First-principles data

At the DFT (LDA) level, the (010) MgTe2 surface [Pnnm, orthorhombic] (14.1 Å film) (remark: doubtful: it includes the strain energy of another functional's geometry) shows an E_surf of 0.42 J m-2.
According to optB88-vdW, the (100) FMnO3Sr2 surface [P4/nmm, tetragonal] (9.5 Å film) (remark: not the ground state) has an electron work function of 2.46 eV.
At the DFT (r2SCAN) level, the O_{N} defect (site 2 of 8) in ordered Mg0.75Zn0.25SiN2 [P1, triclinic] (6.25% O) shows a net spin magnetization integrated over the cell of 0.999 Bohr magnetons and a largest atomic spin magnetic moment of 0.233 Bohr magnetons.
At the DFT-PBEsol level, the (110) surface of CsAuC2 [P4/mmm] (10.0 Å film) shows an electron affinity (EA) of 2.86 eV.
According to MACE-MPA-0 (machine-learned potential), the (101) ordered Ti2Ge0.5Si0.5 surface [P4/mcc, tetragonal] (7.7 Å film) has an E_surf of 1.82 J m-2.
At the DFT (r2SCAN) level, As3B2Ga4Sb3 [P3m1, trigonal] shows an a-axis length of 3.995 Å and a unit-cell edge length c of 19.73 Å.
According to PET-MAD-S 1.6 (machine-learned potential), As6Ga2In6NP [P1, triclinic] has a formation enthalpy of -0.29 eV atom⁻¹.
According to hybrid DFT (HSE06), AgF6FeK [C2, monoclinic] (remark: doubtful: two programs disagree under PBEsol) has a calculated maximum bandgap in the neighbourhood of the Fermi energy of 2.975 eV.
According to DFT (r2SCAN), the (110) O7Sr2V2 surface [C2/m, monoclinic] (11.8 Å film) has an E_surf of 0.56 J m-2.
At the DFT-PBEsol level, the (11-20) surface of SrNi2F6 [P-31m] (10.4 Å film) shows an electron affinity (EA) of 4.93 eV.
According to LAK, the (100) BaCs2I4 surface [C2/m, monoclinic] (13.4 Å film) has an electron affinity (EA) of 1.67 eV.
According to SevenNet-0 (machine-learned potential), B2Ga2Mo3 [Immm, orthorhombic] (remark: doubtful: the cell and its end members may not have kept one structure) has a mixing energy relative to Mo3B4 and Mo3Ga4 in the Immm structure of 265.9 meV/atom.
According to DFT (LDA), the neutral V_{In} defect (next to 1 N and 3 P) in Al2In4N3P3 [Cm, monoclinic] (36-atom cell) has a density of electronic states g(E) within roughly 0.4 eV on either side of the Fermi level of 0.133 states/eV per atom.
According to r²SCAN+rVV10, the (100) AgPRuSr surface [P4/nmm, tetragonal] (7.9 Å film) has an electron work function of 3.82 eV.
According to DFT-PBEsol, Fe2Nb12PdRu [Fm-3, cubic] has a density of electronic states g(E) within roughly 0.4 eV on either side of the Fermi level of 0.868 states/eV per atom and a mixing energy relative to Nb6FeRu and Nb6FePd in the Pm-3 structure of -6.690 meV/atom.
According to DFT (LDA), the (001) Co2Ni6Pd surface [C2/m, monoclinic] (14.2 Å film) (remark: doubtful: it includes the strain energy of another functional's geometry) has an E_surf of 3.57 J m-2.
At the DFT-PBEsol level, Ge2Sc2Se5 [Cm, monoclinic] shows a G_VRH of 34.79 GPa, an E_VRH of 85.94 GPa, a Hill-averaged Poisson ratio of 0.235, a polycrystalline longitudinal elastic wave velocity v_l of 4.442 km s⁻¹ and a shear sound speed (polycrystalline) of 2.614 km s⁻¹.
At the PET-OMat-S (machine-learned potential) level, the neutral V_{Ge} defect (site 3 of 5) in Al4Ba7Ge9 [Fmm2, orthorhombic] (40-atom cell, from the pure elements) shows a ΔE_f of 1.51 eV.
According to DFT (r2SCAN), the (001) CrLa2O6 surface [C2/c, monoclinic] (8.0 Å film) has a calculated E_g^dir of 2.304 eV. In experiments on bulk CrLa2O6 (C2/c), the band gap is 2.39 eV (powder, diffuse reflectance absorption edge).
According to HSE12, the Ge_{Si} defect (next to 2 Ag and 1 Si) in Ag2Si4Y3 [C2/m, monoclinic] (1 in 12) has a density of electronic states g(E) within roughly 0.4 eV on either side of the Fermi level of 0.256 states/eV per atom.
At the HISS level, MgS5SeZn5 [P3m1, trigonal] shows a calculated maximum bandgap in the neighbourhood of the Fermi energy of 3.267 eV and a calculated E_gap (HOMO-LUMO) of 3.267 eV.
At the DFT-PBEsol level, Br5ClCs2Ir [I4mm, tetragonal] shows a density of electronic states g(E) within roughly 0.2 eV on either side of the Fermi level of 0.808 states/eV per atom, a degree of spin polarisation around E_F of -63.96 %, a G_VRH of 5.89 GPa, an E_VRH of 15.12 GPa, a C11 of 21.06 GPa and a C12 of 4.80 GPa.
According to hybrid DFT (HSE06), the (110) surface of V5Cr4 [I4/mmm] (6.1 Å film) has a calculated electronic band gap of 0.00 eV.
According to r²SCAN+rVV10, the neutral Fe_{Co} defect (next to 4 B, 3 Co, 5 Fe and 3 Ni) in B4Co4Fe3Ni [Cmm2, orthorhombic] (36-atom cell) has a density of electronic states g(E) within roughly 0.4 eV on either side of the Fermi level of 0.544 states/eV per atom, a degree of spin polarisation around E_F of -53.73 %, a net spin magnetization integrated over the cell of 39.22 Bohr magnetons and a largest atomic spin magnetic moment of 2.614 Bohr magnetons.